Formula; Space group; Case; lab value; Functional; Mean atomic volume [Å^3/atom]
AgCrO2; C2/m, No. 12; (100)-plane biaxial strain: -2%; unstrained AgCrO2 (R-3m): volume 11.90 Å³/atom (diffraction); DFT-PBEsol; 11
B1 LaTe; -; -; volume 33.22 Å³/atom (diffraction); PET-OMAD-S (machine-learned potential); 33
Hf3ZrO8; P-4m2, No. 115; -; -; PET-MAD-S 1.6 (machine-learned potential); 11
SnGe7Si4; P3m1; +1% biaxial strain in the (0001) plane; -; GFN1-xTB (tight binding); 24